PW91 run on MnCd (space group Pm-3m) finished: density of states within about 0.4 eV of the Fermi level = 0.656 states/eV per atom, largest spin moment on one atom = 3.668 μB
PW91 run on ScInGa₂O₆ (space group R3), (0001)-plane biaxial strain: +2.25% (remark: doubtful) finished: hole mass (harmonic mean over directions) = 2.146 m_e
DFT-LDA run on hexagonal boron nitride, (0001)-plane biaxial strain: -0.75% finished: volume = 9 Å³/atom [measured: unstrained BN (P63/mmc): volume 9.04 Å³/atom (diffraction)]
PBE+SOC run on Ca2Pb3Si3 (space group P-4m2) finished: density of states within about 0.2 eV of the Fermi level = 0.377 states/eV per atom